First-principles data

PBE0 gives beta′-molybdenum trioxide (+1% biaxial strain in the (001) plane) a theoretical bandgap energy of 3.11 eV. Experiment gives unstrained MoO3 (Pnma) a band gap of 2.9 eV. PBEsol predicts that LaPbAlTiO6 (space group P42/mmc) has a mh* (harmonic average over directions) of 0.862 mₑ. HSE06@PBE predicts that a two-dimensional (2D) nanosheet of ZrSSe (-1.6% biaxial strain in its plane) has a CBM depth below vacuum of 4.77 eV. GW (G0W0 from PBE) predicts that In3P2As (space group Imm2) has a theoretical bandgap energy of 0.81 eV. HSE06@PBE gives a sheet of CdPb3O4 (+0.8% biaxial strain in its plane) a theoretical bandgap energy of 2.66 eV. r2SCAN gives NbZrTi2Si4 (space group Pm) (remark: doubtful: it includes the strain energy of another functional's geometry) a formation energy per atom of -0.77 eV/atom. PBE predicts that Ti5MoC6 (space group C2/m) (remark: without LO-TO splitting) has a highest optical phonon frequency at Γ of 722 cm^-1. PBEsol gives cubic lithium sulfide (-1% biaxial strain in the (001) plane) a crystallographic density Dx of 1.713 g/cm³, a mean nearest-neighbor separation of 2.436 Å, a distance from sulfur to the closest atom in its first coordination shell of 2.436 Å, a maximum first-shell S–neighbour separation r_max of 2.436 Å and a relative change in the (001) interplanar spacing of 0.481 %. Measurements on unstrained Li2S (Fm-3m) find a density of 1.66 g/cm³. rVV10 predicts that MoReS4 (space group P-6m2) has a lattice parameter along the a axis of 3.244 Å, a c of 12.18 Å, a crystallographic density Dx of 6.138 g/cm³ and a mean nearest-neighbor separation of 2.433 Å. SevenNet-l3i5 (machine-learned potential) gives ordered In0.5GaAl0.5O3 (space group Cm) (+3% uniaxial strain along [010]) a volume of 11.6 Å3/atom. MACE-MPA-0 (machine-learned potential) predicts that CoMnSb (space group I-4m2) (remark: not the ground state) has a GH of 59.21 GPa, a Hill-averaged Young's modulus of 151.8 GPa, a highest Γ-point phonon frequency of the simulation cell of 224.0 cm^-1, a Voigt-Reuss-Hill Poisson ratio ν_VRH of 0.282, a speed of sound (longitudinal, polycrystalline) of 5.014 km/s and a polycrystalline transverse sound velocity of 2.763 km/s. GFN1-xTB (tight binding) gives GeSi3C3Sn (space group P3m1) (+1% biaxial strain in the (0001) plane) a DOS within ~0.4 eV of EF of 0.116 states/eV per atom, an E_strain of 3.140 meV/atom and an average in-plane stress (tensile positive) of 3.505 GPa. rev-vdW-DF2 predicts that GaAlNSb (space group R3m) has a volume of 18.4 Å3/atom. MACE-MPA-0 (machine-learned potential) gives HgZn2Te3 (space group P63mc) a min. optical phonon freq. at Γ (imag. as negative) of 19.66 cm^-1. r2SCAN predicts that Mg4TeSe3 (space group R3m) (-3% biaxial strain in the (0001) plane, other dimensions held) has a mh* (harmonic average over directions) of 0.499 mₑ. r2SCAN gives RuCo2NiSi8 (space group R3m) a lattice parameter along the a axis of 3.776 Å, a c of 38.35 Å, a crystallographic density Dx of 5.283 g/cm³, a mean nearest-neighbor separation of 2.295 Å, a distance from ruthenium to the closest atom in its first coordination shell of 2.386 Å and a maximum first-shell Ru–neighbour separation r_max of 2.556 Å. rVV10 predicts that zinc-blende boron phosphide has a crystallographic density Dx of 2.902 g/cm³, a mean nearest-neighbor separation of 1.980 Å, a lattice parameter along the a axis of 4.573 Å and a minimum distance from B to any other atom of 1.980 Å. In experiments on it, the density is 2.9 g/cm³ (sphalerite, low-temperature form) and a = 4.538 Å (zinc blende, single crystal, 100 K, single-crystal XRD). PET-MAD-S 1.6 (machine-learned potential) gives ZnCu2 (space group I4/mmm) (+2% biaxial strain in the (001) plane) a min. optical phonon freq. at Γ (imag. as negative) of 188.7 cm^-1. PBE+U predicts that Sr4Fe9O17 (space group C2) has a largest on-site spin moment of 4.280 Bohr magnetons. r2SCAN+rVV10 gives As2S2Te (space group I41md) (on the lattice of Sb2S2Te) a theoretical smallest valence-to-conduction band gap at the same k-point of 1.659 eV. PBE+D3 gives ordered AlSe0.5S0.5 (space group P-6m2) a min. optical phonon freq. at Γ (imag. as negative) of 24.00 cm^-1. r2SCAN+D4 predicts that rhombohedral perovskite BiAlO3 (at 2.5 GPa, started as R3c) has a theoretical smallest valence-to-conduction band gap at the same k-point of 3.404 eV. r2SCAN+D3(BJ) gives ordered MoSe1.25S0.75 (space group Cm) a formation energy per atom of -0.86 eV/atom. PET-OMAD-S+D3(BJ) (machine-learned potential) gives Ga2AlPAs2 (space group I-4m2) a formation energy per atom of -0.33 eV/atom. PBEsol gives ordered Cd0.5Hg0.5Se0.5Te0.5 (space group P3m1) (+6.75% shear strain between [0001] and [11-20]) an E_strain of 4.469 meV/atom and a shearing stress (τ) of 0.659 GPa. PBEsol predicts that SrPbTi2O6 (space group Amm2) (-3% biaxial strain in the (001) plane) has a maximum first-shell Pb–neighbour separation r_max of 2.442 Å and a relative change in the (001) interplanar spacing of 11.73 %. PBE+D3(BJ) gives AsF5 (space group I4/m) (remark: doubtful) a volume of 13.7 Å3/atom. In the lab, AsF5 (P63/mmc) shows a volume of 15.42 Å³/atom (diffraction). PBE gives TiWSe5 (space group Pmn21) (at 2.5 GPa) a lattice parameter along the a axis of 4.572 Å, a b-axis length of 5.943 Å, a c of 14.85 Å, a crystallographic density Dx of 5.157 g/cm³, a mean nearest-neighbor separation of 2.328 Å and a mean bond length between the Ti site and its 6 nearest neighbours of 2.684 Å. PBE predicts that Fe14CoNi (space group Cmmm) has a net magnetization of 2.30 μ_B/atom. r2SCAN predicts that VIr2NbO8 (space group Pm) (remark: doubtful: the average over energy may be far from the value at the Fermi level itself, and can even change the other way) has a DOS within ~0.4 eV of EF of 0.357 states/eV per atom. PBE gives Al2PAs (space group R3m) a bulk elastic modulus of 75 GPa. PBE gives 4H-silicon carbide (space group P63mc) (started as P63mc) a lattice parameter along the a axis of 3.093 Å, a c of 10.12 Å, a crystallographic density Dx of 3.175 g/cm³, a mean nearest-neighbor separation of 1.894 Å and a minimum distance from Si to any other atom of 1.892 Å. In the lab, it shows a = 3.073, c = 10.05 Å (4H) and a density of 3.21 g/cm³ (4-layer polytype, ceramic, sintered, mixed 4H/6H, powder with 0.6 wt% O).